First-principles data

compound; symmetry; system; functional; remark; result; measured
Mg3Cd3S2Se4; Cm; -; HSE06; -; "calculated largest eigenvalue gap in the neighborhood of the Fermi level 2.625 eV; calculated highest occupied to lowest unoccupied eigenvalue gap 2.625 eV"; -
BaCuAsS₄; I-4; neutral As vacancy defect (Vac(As)), 28-atom cell; HSE06; -; "calculated largest eigenvalue gap in the neighborhood of the Fermi level 1.365 eV; calculated highest occupied to lowest unoccupied eigenvalue gap 0.541 eV; net spin magnetisation per cell 1 μ_B; highest spin magnetic moment among all atomic sites 0.394 μ_B"; -
ScZn₃GaO₆; R3m; -; HSE06; -; "calculated largest eigenvalue gap in the neighborhood of the Fermi level 3.391 eV; calculated highest occupied to lowest unoccupied eigenvalue gap 3.391 eV"; -
Ca₁₀H₁₀BrCl₁₉; P1; -; mBEEF; -; "calculated largest eigenvalue gap in the neighborhood of the Fermi level 6.489 eV; calculated highest occupied to lowest unoccupied eigenvalue gap 6.489 eV"; -
La₂Zn₂AsSbO₂; P4mm; -; r2SCAN+D3(BJ)-ATM; -; "calculated largest eigenvalue gap in the neighborhood of the Fermi level 0.464 eV; calculated highest occupied to lowest unoccupied eigenvalue gap 0.464 eV"; -
In₅GaP₅As; P3m1; Ge-on-P substitution (Ge(P)) (site 4 of 5), 1 in 20; r2SCAN+rVV10; doubtful: the moment doesn't fit the electron count, so bands are partly filled on this k-mesh; "calculated largest eigenvalue gap in the neighborhood of the Fermi level 0.220 eV; calculated highest occupied to lowest unoccupied eigenvalue gap 0.000 eV"; -
MgTa2O6; P42/mnm; -; AM05; -; "calculated largest eigenvalue gap in the neighborhood of the Fermi level 2.794 eV; calculated highest occupied to lowest unoccupied eigenvalue gap 2.794 eV"; band gap = 4.28 eV (absorption edge in optical transmission)
Ag₃CuF₈; R-3m; neutral antisite Cu on the Ag sublattice (Cu(Ag)), 24-atom cell; r²SCAN; doubtful; calculated largest eigenvalue gap in the neighborhood of the Fermi level 1.762 eV; -
In₂Ti₂O₇; C2/m; S-on-O substitution (S(O)) (2-fold site), 1 in 21; HSE06; -; "calculated largest eigenvalue gap in the neighborhood of the Fermi level 3.696 eV; calculated highest occupied to lowest unoccupied eigenvalue gap 3.696 eV"; -
K₂NaFeO₃; Cmme; -; r2SCAN+rVV10; -; "calculated largest eigenvalue gap in the neighborhood of the Fermi level 2.598 eV; calculated highest occupied to lowest unoccupied eigenvalue gap 2.598 eV"; -
KLaGeS₄; P2₁; neutral Ge vacancy defect (Vac(Ge)), 28-atom cell; r2SCANh; -; "calculated largest eigenvalue gap in the neighborhood of the Fermi level 2.484 eV; calculated highest occupied to lowest unoccupied eigenvalue gap 2.484 eV"; undoped KLaGeS4 (P21): band gap = 3.34 eV
K₂LiAlH₆; Fm-3m; Co-on-Li substitution (Co(Li)), 1 in 4; DD-RSH-CAM; -; "calculated largest eigenvalue gap in the neighborhood of the Fermi level 3.483 eV; calculated highest occupied to lowest unoccupied eigenvalue gap 3.483 eV; net spin magnetisation per cell 2 μ_B; highest spin magnetic moment among all atomic sites 1.942 μ_B"; -
Ga6AlAsSb6; Imm2; Ge substituting for Sb (site 3 of 3), 1 in 12; HSE06; -; "calculated largest eigenvalue gap in the neighborhood of the Fermi level 0.886 eV; calculated highest occupied to lowest unoccupied eigenvalue gap 0.000 eV"; -
HgZn₂S₂Te; P3m1; -; r²SCAN; -; "calculated largest eigenvalue gap in the neighborhood of the Fermi level 0.257 eV; calculated highest occupied to lowest unoccupied eigenvalue gap 0.257 eV"; -
Sb₂Te₃; -; S-on-Te substitution (S(Te)) (3-fold site) in a sheet, 1 in 36; HSE06; -; "calculated largest eigenvalue gap in the neighborhood of the Fermi level 1.058 eV; calculated highest occupied to lowest unoccupied eigenvalue gap 1.058 eV"; -
wolframite-type NiMoO₄; -; Zr-on-Ni substitution (Zr(Ni)), 1 in 4; M06-SX; "not the ground state; doubtful"; "calculated largest eigenvalue gap in the neighborhood of the Fermi level 1.808 eV; net spin magnetisation per cell 4 μ_B; highest spin magnetic moment among all atomic sites 1.742 μ_B"; undoped NiMoO4 (P2/c): band gap = 1.7 eV (polycrystal, 295 K, optical reflectance edge)
orthorhombic ZnSiN₂; Pna2₁; Te-on-Zn substitution (Te(Zn)), 1 in 8; B3PW91; -; "calculated largest eigenvalue gap in the neighborhood of the Fermi level 2.674 eV; calculated highest occupied to lowest unoccupied eigenvalue gap 2.674 eV"; -
BaCuSb; P6₃/mmc; -; HSE06; -; "calculated largest eigenvalue gap in the neighborhood of the Fermi level 0.360 eV; calculated highest occupied to lowest unoccupied eigenvalue gap 0.360 eV"; -
ordered Mg₀.₇₅Cd₀.₂₅Te; P-4m2; -; r2SCAN+D3(BJ); -; "calculated largest eigenvalue gap in the neighborhood of the Fermi level 2.520 eV; calculated highest occupied to lowest unoccupied eigenvalue gap 2.520 eV"; Mg0.75Cd0.25Te (alloy, F-43m): band gap = 2.8 eV (film)
Fe₃Al₂Si₃; P-1; Sb-on-Si substitution (Sb(Si)) (6-fold site), 1 in 12; DD-PBE0; -; "calculated largest eigenvalue gap in the neighborhood of the Fermi level 0.208 eV; calculated highest occupied to lowest unoccupied eigenvalue gap 0.208 eV; net spin magnetisation per cell 1 μ_B; highest spin magnetic moment among all atomic sites 0.570 μ_B"; undoped Fe3Al2Si3 (P-1): band gap = 0.18 eV (polycrystal, Arrhenius plot of resistivity)
M-YTaO4; C2/c; -; GW (G₀W₀@r2SCAN); -; "calculated largest eigenvalue gap in the neighborhood of the Fermi level 5.986 eV; calculated highest occupied to lowest unoccupied eigenvalue gap 5.986 eV"; optical gap = 5.0 eV (single crystal, absorption edge from Tauc plots of polarized transmittance)
Ra₂ZrO₄; I4/mmm; neutral Zr vacancy defect (Vac(Zr)), 35-atom cell; M06-SX; -; "calculated largest eigenvalue gap in the neighborhood of the Fermi level 2.544 eV; calculated highest occupied to lowest unoccupied eigenvalue gap 0.000 eV; net spin magnetisation per cell 4 μ_B; highest spin magnetic moment among all atomic sites 0.753 μ_B"; -
PdZnF₄; I-4; Cl-on-F substitution (Cl(F)), 1 in 16; DD-r2SCANH+SOC; -; "calculated largest eigenvalue gap in the neighborhood of the Fermi level 6.542 eV; calculated highest occupied to lowest unoccupied eigenvalue gap 6.542 eV"; -
ZnGeO₃ ilmenite; -; Na-on-Ge substitution (Na(Ge)), 1 in 8; HSE06; doubtful; calculated largest eigenvalue gap in the neighborhood of the Fermi level 1.981 eV; -
Cs₄RhO₄; I4/m; F-on-O substitution (F(O)), 1 in 16; HSE06; not the ground state; "calculated largest eigenvalue gap in the neighborhood of the Fermi level 1.663 eV; calculated highest occupied to lowest unoccupied eigenvalue gap 1.663 eV; highest spin magnetic moment among all atomic sites 1.546 μ_B"; -
LaBiAl₂O₆; R3; Ti-on-Bi substitution (Ti(Bi)), 1 in 4; HSE06; doubtful; calculated largest eigenvalue gap in the neighborhood of the Fermi level 2.938 eV; -
low cristobalite (SiO₂); -; Fe-on-Si substitution (Fe(Si)), 6.25% Fe; HSE06; -; "calculated largest eigenvalue gap in the neighborhood of the Fermi level 2.263 eV; calculated highest occupied to lowest unoccupied eigenvalue gap 2.241 eV; net spin magnetisation per cell 4 μ_B; highest spin magnetic moment among all atomic sites 3.246 μ_B"; undoped SiO2 (quartz, P3121): band gap = 9.0 eV (approximate)
Mg₂TeCl₂; R-3m; -; sX-LDA; -; "calculated largest eigenvalue gap in the neighborhood of the Fermi level 1.506 eV; calculated highest occupied to lowest unoccupied eigenvalue gap 1.506 eV"; -
Zr₆PS₉Te₂; -; two-dimensional (2D) nanosheet, middle pair; HSE06; -; "calculated largest eigenvalue gap in the neighborhood of the Fermi level 1.533 eV; calculated highest occupied to lowest unoccupied eigenvalue gap 1.533 eV"; -
Cu₂InAlSe₄; I-42m; -; HSE06; -; "calculated largest eigenvalue gap in the neighborhood of the Fermi level 1.208 eV; calculated highest occupied to lowest unoccupied eigenvalue gap 1.208 eV"; -
La₂ScTaO₇; Imma; Cd-on-Sc substitution (Cd(Sc)), 1 in 4; r²SCAN; -; "calculated largest eigenvalue gap in the neighborhood of the Fermi level 3.452 eV; calculated highest occupied to lowest unoccupied eigenvalue gap 0.208 eV"; -
geikielite (MgTiO₃); R-3; Cr-on-Mg substitution (Cr(Mg)), 1 in 14; r2SCAN+rVV10; -; "calculated largest eigenvalue gap in the neighborhood of the Fermi level 2.137 eV; calculated highest occupied to lowest unoccupied eigenvalue gap 0.000 eV"; undoped MgTiO3 (R-3): band gap = 3.7 eV (298 K)